Formula; Space group; measured; Method; Result
manganese sesquioxide; Pmmn; Mn2O3 (ζ, perovskite, P-1): band gap = 0.45 eV (direct); r²SCAN+U; calculated min. direct gap 1.41 eV
LiFeF4; P21/c; -; r²SCAN+U; net magnetic moment μ 0.00 μB/atom
Mn3SiC; R-3m; -; DFT-r2SCAN; calculated energy gap 0.00 eV
Tl6Ni5O2(PO4)4; P-1; -; r²SCAN+U; volume 15.0 A^3/atom
potassium yttrium carbonate; P-6; -; r²SCANh; calculated energy gap 5.53 eV
LiRaI3; Pm-3m; -; r²SCAN+rVV10; net magnetic moment μ 0.00 μB/atom
Ca2YCuS4; Amm2; -; DFT-r2SCAN; formation enthalpy -2.02 eV per atom
BaB2O4; Pbcn; BaB2O4 (R3c): volume = 13.92 Å³/atom (323 K, diffraction); DFT-r2SCAN; volume 14.1 A^3/atom
zinc hexafluorostannate; R-3; -; DFT-r2SCAN; net magnetic moment μ 0.00 μB/atom
Na8Fe2O7; R-3; -; DFT-r2SCAN; "crystallographic density Dx 2.41 g cm⁻³; cohesive energy Ec 3.71 eV per atom"
KNiP; P63/mmc; -; r²SCAN+rVV10; volume 21.1 A^3/atom
potassium tetrabromomercurate; Fd-3m; -; DFT-r2SCAN; "Debye average elastic wave velocity (vm) 1.17 km s⁻¹; max. P-wave velocity VP over all directions 2.47 km s⁻¹; min. single-crystal sound speed (all directions) 1.01 km s⁻¹; Zac (polycrystalline) 9.2 MRayl; Cahill minimum thermal conductivity κ_min at 300 K 0.22 W/mK"